Q: What does r²SCAN give for orthorhombic MgSiN$_{2}$ [Pna2$_{1}$] ((001) biaxial strain, ε = +1.6%)?
A: The static relative permittivity is 9.
Experimentally, unstrained MgSiN2 (Pna21) has a static permittivity of 10 (powder).

Task: estimate the rev-vdW-DF2 result for cubic CoMnZrGe [F-43m].
Answer: atomic volume 14 Å³/atom